DFT results

We ran HSE06 on monoclinic NiTi₂O₂(PO₄)₂ in P2₁/c and found that its highest zone-centre vibrational wavenumber from HSE06, excluding the LO shift is 1168 1/cm, its dS/dΩ of the strongest Raman line with ω > 50 cm⁻¹ (HSE06) is 655.2 10⁻⁹ per cm and steradian, its total Raman scattering efficiency above 50 cm⁻¹ (HSE06, LO modes excluded) is 1390.1 10⁻⁹ per cm and steradian, its area of the most intense Raman band as a percentage of the total spectral area (HSE06) is 47 % and its dominant Raman peak frequency from the HSE06 hybrid functional is 721 1/cm.
When rock-salt SrTe in Fm-3m is calculated with HSE06, the highest zone-centre vibrational wavenumber from HSE06, excluding the LO shift is 115 1/cm, the IR intensity of the strongest mode (HSE06) is 315 km/mol per formula unit, the summed intensity of all IR-active modes per unit volume with the HSE06 hybrid functional is 4.19 km/mol per Å³, the fraction of the total IR intensity in the strongest line (HSE06) is 100 % and the position of the strongest IR peak (HSE06) is 115 1/cm.
When tetragonal Ba₂Ca₂Sb₂O in I4/mmm is calculated with HSE06, the highest zone-centre vibrational wavenumber from HSE06, excluding the LO shift is 295 1/cm, the dS/dΩ of the strongest Raman line with ω > 50 cm⁻¹ (HSE06) is 741.9 10⁻⁹ per cm and steradian, the total Raman scattering efficiency above 50 cm⁻¹ (HSE06, LO modes excluded) is 1075.3 10⁻⁹ per cm and steradian, the area of the most intense Raman band as a percentage of the total spectral area (HSE06) is 69 % and the dominant Raman peak frequency from the HSE06 hybrid functional is 109 1/cm.
When tetragonal MgZrN₂ in I4₁/amd is calculated with HSE06, the highest zone-centre vibrational wavenumber from HSE06, excluding the LO shift is 565 1/cm, the dS/dΩ of the strongest Raman line with ω > 50 cm⁻¹ (HSE06) is 1345.3 10⁻⁹ per cm and steradian, the total Raman scattering efficiency above 50 cm⁻¹ (HSE06, LO modes excluded) is 2392.3 10⁻⁹ per cm and steradian, the area of the most intense Raman band as a percentage of the total spectral area (HSE06) is 56 % and the dominant Raman peak frequency from the HSE06 hybrid functional is 541 1/cm.
We ran HSE06 on monoclinic SrLaMgSbO₆ in Pc and found that its highest zone-centre vibrational wavenumber from HSE06, excluding the LO shift is 727 1/cm, its IR intensity of the strongest mode (HSE06) is 825 km/mol per formula unit, its summed intensity of all IR-active modes per unit volume with the HSE06 hybrid functional is 57.34 km/mol per Å³ and its fraction of the total IR intensity in the strongest line (HSE06) is 11 %.
When tetragonal Li₂BaI₄ in I4̄2d is calculated with HSE06, the highest zone-centre vibrational wavenumber from HSE06, excluding the LO shift is 306 1/cm, the IR intensity of the strongest mode (HSE06) is 383 km/mol per formula unit, the summed intensity of all IR-active modes per unit volume with the HSE06 hybrid functional is 5.01 km/mol per Å³ and the fraction of the total IR intensity in the strongest line (HSE06) is 28 %.
When monoclinic LaSc₃S₆ in P2₁/m is calculated with HSE06, the highest zone-centre vibrational wavenumber from HSE06, excluding the LO shift is 370 1/cm, the IR intensity of the strongest mode (HSE06) is 843 km/mol per formula unit, the summed intensity of all IR-active modes per unit volume with the HSE06 hybrid functional is 33.46 km/mol per Å³ and the fraction of the total IR intensity in the strongest line (HSE06) is 12 %.
We ran HSE06+D3 on Ni3O(OH)4 in P-3m1 and found that its highest zone-centre vibrational wavenumber from HSE06, excluding the LO shift is 3896 1/cm, its fraction of the total IR intensity in the strongest line (HSE06) is 50 %, its IR intensity of the strongest mode (HSE06) is 2387 km/mol per formula unit, its summed intensity of all IR-active modes per unit volume with the HSE06 hybrid functional is 51.15 km/mol per Å³ and its position of the strongest IR peak (HSE06) is 503 1/cm.
When monoclinic Bi₃ScSe₆ in P2₁/m is calculated with HSE06, the highest zone-centre vibrational wavenumber from HSE06, excluding the LO shift is 220 1/cm, the IR intensity of the strongest mode (HSE06) is 844 km/mol per formula unit, the summed intensity of all IR-active modes per unit volume with the HSE06 hybrid functional is 15.67 km/mol per Å³ and the fraction of the total IR intensity in the strongest line (HSE06) is 19 %.
When rhombohedral YbPSe₃ in R3̄ is calculated with HSE06+D3, the highest zone-centre vibrational wavenumber from HSE06, excluding the LO shift is 517 1/cm, the fraction of the total IR intensity in the strongest line (HSE06) is 68 %, the IR intensity of the strongest mode (HSE06) is 424 km/mol per formula unit, the summed intensity of all IR-active modes per unit volume with the HSE06 hybrid functional is 4.96 km/mol per Å³ and the position of the strongest IR peak (HSE06) is 461 1/cm.
When monoclinic Cu₂Al₂Se₃S in C2 is calculated with HSE06, the highest zone-centre vibrational wavenumber from HSE06, excluding the LO shift is 415 1/cm, the IR intensity of the strongest mode (HSE06) is 608 km/mol per formula unit, the summed intensity of all IR-active modes per unit volume with the HSE06 hybrid functional is 13.02 km/mol per Å³, the fraction of the total IR intensity in the strongest line (HSE06) is 28 % and the position of the strongest IR peak (HSE06) is 415 1/cm.
When NaCl-type GaN is calculated with HSE06, the highest zone-centre vibrational wavenumber from HSE06, excluding the LO shift is 257 1/cm, the IR intensity of the strongest mode (HSE06) is 3180 km/mol per formula unit, the summed intensity of all IR-active modes per unit volume with the HSE06 hybrid functional is 170.61 km/mol per Å³, the fraction of the total IR intensity in the strongest line (HSE06) is 100 % and the position of the strongest IR peak (HSE06) is 257 1/cm. Experiment gives GaN (F-43m) a highest zone-centre phonon of 552 cm⁻¹.
We ran HSE06 on Sr2CuTeO6 in I4/m and found that its highest zone-centre vibrational wavenumber from HSE06, excluding the LO shift is 761 1/cm, its IR intensity of the strongest mode (HSE06) is 1938 km/mol per formula unit, its summed intensity of all IR-active modes per unit volume with the HSE06 hybrid functional is 53.10 km/mol per Å³ and its fraction of the total IR intensity in the strongest line (HSE06) is 29 %. Measurements on it find a highest zone-centre phonon of 750.6 cm⁻¹ (polycrystal, 295 K, Raman).
We ran HSE06 on tetragonal GeNbO₄ in I4₁/amd and found that its highest zone-centre vibrational wavenumber from HSE06, excluding the LO shift is 935 1/cm, its dS/dΩ of the strongest Raman line with ω > 50 cm⁻¹ (HSE06) is 317.6 10⁻⁹ per cm and steradian, its total Raman scattering efficiency above 50 cm⁻¹ (HSE06, LO modes excluded) is 847.6 10⁻⁹ per cm and steradian and its area of the most intense Raman band as a percentage of the total spectral area (HSE06) is 37 %.
We ran HSE06 on tetragonal LaBi₂O₄Cl in P4/mmm and found that its highest zone-centre vibrational wavenumber from HSE06, excluding the LO shift is 530 1/cm, its IR intensity of the strongest mode (HSE06) is 4720 km/mol per formula unit, its summed intensity of all IR-active modes per unit volume with the HSE06 hybrid functional is 50.80 km/mol per Å³, its fraction of the total IR intensity in the strongest line (HSE06) is 65 % and its position of the strongest IR peak (HSE06) is 260 1/cm.
We ran HSE06+D3 on bytízite (Cu₃SbSe₃) and found that its highest zone-centre vibrational wavenumber from HSE06, excluding the LO shift is 248 1/cm, its dS/dΩ of the strongest Raman line with ω > 50 cm⁻¹ (HSE06) is 7737.0 10⁻⁹ per cm and steradian, its area of the most intense Raman band as a percentage of the total spectral area (HSE06) is 21 % and its total Raman scattering efficiency above 50 cm⁻¹ (HSE06, LO modes excluded) is 36934.1 10⁻⁹ per cm and steradian.
We ran HSE06+D3 on α-HIO₃ and found that its highest zone-centre vibrational wavenumber from HSE06, excluding the LO shift is 3212 1/cm, its fraction of the total IR intensity in the strongest line (HSE06) is 39 %, its IR intensity of the strongest mode (HSE06) is 1900 km/mol per formula unit, its summed intensity of all IR-active modes per unit volume with the HSE06 hybrid functional is 79.44 km/mol per Å³ and its position of the strongest IR peak (HSE06) is 3182 1/cm.
When tetragonal GeSiO₄ in I4̄ is calculated with HSE06, the highest zone-centre vibrational wavenumber from HSE06, excluding the LO shift is 1054 1/cm, the IR intensity of the strongest mode (HSE06) is 2050 km/mol per formula unit, the summed intensity of all IR-active modes per unit volume with the HSE06 hybrid functional is 45.29 km/mol per Å³, the fraction of the total IR intensity in the strongest line (HSE06) is 48 % and the position of the strongest IR peak (HSE06) is 1007 1/cm.
When schafarzikite-type NiSb₂O₄ is calculated with HSE06, the highest zone-centre vibrational wavenumber from HSE06, excluding the LO shift is 756 1/cm, the IR intensity of the strongest mode (HSE06) is 1447 km/mol per formula unit, the summed intensity of all IR-active modes per unit volume with the HSE06 hybrid functional is 46.29 km/mol per Å³, the fraction of the total IR intensity in the strongest line (HSE06) is 29 % and the position of the strongest IR peak (HSE06) is 584 1/cm.
When NiV2O6 in C2/c is calculated with HSE06, the highest zone-centre vibrational wavenumber from HSE06, excluding the LO shift is 1008 1/cm, the IR intensity of the strongest mode (HSE06) is 4852 km/mol per formula unit, the summed intensity of all IR-active modes per unit volume with the HSE06 hybrid functional is 90.05 km/mol per Å³, the fraction of the total IR intensity in the strongest line (HSE06) is 45 % and the position of the strongest IR peak (HSE06) is 649 1/cm.
When stannite Cu₂CdSiTe₄ is calculated with HSE06, the highest zone-centre vibrational wavenumber from HSE06, excluding the LO shift is 368 1/cm, the IR intensity of the strongest mode (HSE06) is 389 km/mol per formula unit, the summed intensity of all IR-active modes per unit volume with the HSE06 hybrid functional is 4.23 km/mol per Å³, the fraction of the total IR intensity in the strongest line (HSE06) is 41 % and the position of the strongest IR peak (HSE06) is 336 1/cm.
We ran HSE06 on tetragonal K₃VO₄ in I4̄2m and found that its highest zone-centre vibrational wavenumber from HSE06, excluding the LO shift is 853 1/cm.
We ran HSE06+D3 on orthorhombic SiSe in Cmc2₁ and found that its highest zone-centre vibrational wavenumber from HSE06, excluding the LO shift is 559 1/cm, its fraction of the total IR intensity in the strongest line (HSE06) is 81 %, its IR intensity of the strongest mode (HSE06) is 241 km/mol per formula unit, its summed intensity of all IR-active modes per unit volume with the HSE06 hybrid functional is 6.41 km/mol per Å³ and its position of the strongest IR peak (HSE06) is 381 1/cm.
We ran HSE06 on MgNiO2 in P4/mmm and found that its highest zone-centre vibrational wavenumber from HSE06, excluding the LO shift is 525 1/cm, its IR intensity of the strongest mode (HSE06) is 1476 km/mol per formula unit, its summed intensity of all IR-active modes per unit volume with the HSE06 hybrid functional is 63.30 km/mol per Å³, its fraction of the total IR intensity in the strongest line (HSE06) is 64 % and its position of the strongest IR peak (HSE06) is 394 1/cm.
We ran HSE06+D3 on orthorhombic P₄Se₃ in Pnma and found that its highest zone-centre vibrational wavenumber from HSE06, excluding the LO shift is 518 1/cm, its dS/dΩ of the strongest Raman line with ω > 50 cm⁻¹ (HSE06) is 5712.6 10⁻⁹ per cm and steradian, its area of the most intense Raman band as a percentage of the total spectral area (HSE06) is 41 %, its total Raman scattering efficiency above 50 cm⁻¹ (HSE06, LO modes excluded) is 13835.9 10⁻⁹ per cm and steradian and its dominant Raman peak frequency from the HSE06 hybrid functional is 371 1/cm.
When monoclinic CuBeGaSe₃ in Cm is calculated with HSE06, the highest zone-centre vibrational wavenumber from HSE06, excluding the LO shift is 522 1/cm, the dS/dΩ of the strongest Raman line within 150–450 cm⁻¹ (HSE06) is 1338.5 10⁻⁹ per cm and steradian, the total Raman dS/dΩ (HSE06, non-LO modes, 150–450 cm⁻¹) is 2967.9 10⁻⁹ per cm and steradian, the HSE06 peak area of the strongest Raman mode in the 150–450 cm⁻¹ region, normalized to the area of the entire spectrum is 37 % and the wavenumber of the most intense Raman band in the 150–450 cm⁻¹ region at the HSE06 level is 206 1/cm.
When palmierite-type Sr₃V₂O₈ is calculated with HSE06, the highest zone-centre vibrational wavenumber from HSE06, excluding the LO shift is 926 1/cm.
We ran HSE06 on monoclinic Cu₂ZnSiSe₂S₂ in C2 and found that its highest zone-centre vibrational wavenumber from HSE06, excluding the LO shift is 497 1/cm, its IR intensity of the strongest mode (HSE06) is 500 km/mol per formula unit, its summed intensity of all IR-active modes per unit volume with the HSE06 hybrid functional is 12.37 km/mol per Å³ and its fraction of the total IR intensity in the strongest line (HSE06) is 26 %.
When Sr2La2Cr3SbO12 in C2/m is calculated with HSE06, the highest zone-centre vibrational wavenumber from HSE06, excluding the LO shift is 793 1/cm, the IR intensity of the strongest mode (HSE06) is 1919 km/mol per formula unit, the summed intensity of all IR-active modes per unit volume with the HSE06 hybrid functional is 76.94 km/mol per Å³ and the fraction of the total IR intensity in the strongest line (HSE06) is 10 %.
When ThSiO4 in I41/amd is calculated with HSE06, the highest zone-centre vibrational wavenumber from HSE06, excluding the LO shift is 928 1/cm, the IR intensity of the strongest mode (HSE06) is 2430 km/mol per formula unit, the summed intensity of all IR-active modes per unit volume with the HSE06 hybrid functional is 72.96 km/mol per Å³, the fraction of the total IR intensity in the strongest line (HSE06) is 41 % and the position of the strongest IR peak (HSE06) is 832 1/cm.
We ran HSE06 on orthorhombic Cd₃V₂O₈ in Cmce and found that its highest zone-centre vibrational wavenumber from HSE06, excluding the LO shift is 914 1/cm, its dS/dΩ of the strongest Raman line with ω > 50 cm⁻¹ (HSE06) is 233.6 10⁻⁹ per cm and steradian, its total Raman scattering efficiency above 50 cm⁻¹ (HSE06, LO modes excluded) is 734.9 10⁻⁹ per cm and steradian, its area of the most intense Raman band as a percentage of the total spectral area (HSE06) is 32 % and its dominant Raman peak frequency from the HSE06 hybrid functional is 891 1/cm.
We ran HSE06 on tetragonal Bi₂NiO₆ in P4₂/mnm and found that its highest zone-centre vibrational wavenumber from HSE06, excluding the LO shift is 702 1/cm.